- ordered SnSe0.2Te0.8 (R-3m): SevenNet-0 (machine-learned potential) lowest q = 0 optical phonon frequency ν_opt (minus sign if imaginary) -32.67 cm⁻¹
- CoRhTa (P6_3/mmc), +3% (0001) biaxial strain, out-of-plane dimension fixed: HSE06 (remark: without LO-TO splitting) maximum zone-center phonon frequency (no LO-TO splitting) 244 cm⁻¹
- Sn4BN3 (Pm-3m): PET-OMAD-S (machine-learned potential) E_form 0.4 eV/atom
- AgNi3Co2 (P4/mmm): PBEsol magnetization M 0.9 μ_B/atom
- NbTa4TiC6 (P3m1): r2SCAN phonon-limited basal-plane resistivity at 300 K 23.45 micro-ohm cm, phonon-induced electrical resistivity in the c direction at 300 K 25.28 micro-ohm cm, EPC constant λ 0.825, electronic mean free path at T = 300 K 3.818 nm
- hexagonal LiO, under +4.5% shear between [0001] and [11-20]: PBE0 computed smallest valence-to-conduction band gap at the same k-point 5.137 eV; vs experimental value: unstrained LiO (P63/mmc): optical gap = 3.0 eV (powder, 295 K, UV/Vis diffuse reflectance)
- Cd2Ge2PAs3 (C2): AK13 mh* (harmonic average over directions) 0.159 m0
- VTiRh6 (P4/mmm): r²SCAN+SOC E_form -0.6 eV/atom
- Co3RuY2 (R-3m), at the lattice parameters of Sc2RuCo3: PBEsol+SOC DOS near EF (about ±0.2 eV) 1.147 states/eV per atom, maximum spin magnetic moment on a single atom 0.493 μB, maximum on-site orbital magnetic moment (absolute value) 0.038 μB
- GeBiTe3 (R-3): HSE06+D3(BJ) computed smallest valence-to-conduction band gap at the same k-point 0.626 eV, mh* (harmonic average over directions) 0.207 m0
- AlZr2Mg (P4/mmm): r2SCAN mean atomic volume 21 Å3/atom
- YScCu (I4mm): r2SCAN DOS near EF (about ±0.2 eV) 1.108 states/eV per atom, average Fermi velocity 2.100 10⁵ m/s, Drude ħω_p (rms average over x, y and z) 2.785 eV, in-plane Drude plasma frequency 3.006 eV, intraband plasma frequency ωp (E ∥ c) 2.279 eV, bulk resistivity × MFP, directional mean 17.89 10⁻¹⁶ Ω m²
- ScRuGa (Cmcm): HSE06 (remark: without LO-TO splitting) maximum zone-center phonon frequency (no LO-TO splitting) 307 cm⁻¹
- SnSrAs (Cmcm): r2SCAN (remark: doubtful) DOS near EF (about ±0.2 eV) 0.337 states/eV per atom
- Ge4SSe2Te (R3m): PBEsol (remark: doubtful: it relaxed to a cell whose proportions differ from the given one's by over 8%) mean atomic volume 22 Å3/atom
- Al2In2PAs3 (R3m), under +3.38% shear between [1-100] and [11-20]: r2SCAN E_strain 3.621 meV/atom, shear stress τ 1.376 GPa
- SnHf2GeO8 (Cmmm): rSCAN mean atomic volume 12 Å3/atom
- ScAs3Se4Te2 (Cm): rVV10 mean atomic volume 27 Å3/atom
- Ag3Ga (Pm-3m): HSE06 DOS near EF (about ±0.2 eV) 0.281 states/eV per atom
- Al2PNbO8 (Cmmm): SevenNet-l3i5 (machine-learned potential) lowest q = 0 optical phonon frequency ν_opt (minus sign if imaginary) -76.21 cm⁻¹
- GaS (Pnnm): PBEsol lowest q = 0 optical phonon frequency ν_opt (minus sign if imaginary) 62.39 cm⁻¹, ⟨ε∞⟩ 7.391, mean long-wavelength refractive index 2.719; vs experimental value: GaS (P63/mmc): refractive index = 2.715 (at 633 nm); GaS (hexagonal, P63/mmc): electronic permittivity = 5.3 (along c)
- V2TiN (P4/nmm): PET-OMAD-S (machine-learned potential) incompressibility 198 GPa
- Cu4ZrLi (F-43m): LAK DOS near EF (about ±0.2 eV) 0.543 states/eV per atom
- Ge3C (P6_3mc): r2SCAN electrical resistivity at 300 K 63 micro-ohm cm
- SnGaAuS4 (I-4): PBEsol E_form -0.4 eV/atom
- Zn4Ca3BaGe4 (C2/m): r²SCAN+SOC DOS near EF (about ±0.4 eV) 0.195 states/eV per atom
- In4N3As (P3m1), [0001] axis strained uniaxially by -3.6%: PET-OMat-S (machine-learned potential) mean atomic volume 19 Å3/atom
- CrB-type ZrSi: LDA DOS near EF (about ±0.2 eV) 0.271 states/eV per atom
- Al3Cu (P2_1/m): r2SCAN density ρ 4.101 g/cm3, mean nearest-neighbour distance 2.605 Å, lattice parameter a 5.471 Å, unit-cell edge length b 2.806 Å, c lattice constant 8.045 Å, angle between the a and c axes of the conventional cell 108.7 °
- HgNiYGe2 (I-4m2): r2SCAN mean atomic volume 19 Å3/atom
- SnPd2La (R-3m): HSE06 computed band-gap energy 0.0 eV
- Au3V (P4/mmm): r2SCAN (remark: not the ground state; doubtful) DOS near EF (about ±0.2 eV) 0.837 states/eV per atom, average Fermi velocity 4.012 10⁵ m/s, Drude ħω_p (rms average over x, y and z) 5.564 eV, in-plane Drude plasma frequency 6.120 eV, intraband plasma frequency ωp (E ∥ c) 4.239 eV, bulk resistivity × MFP, directional mean 8.344 10⁻¹⁶ Ω m²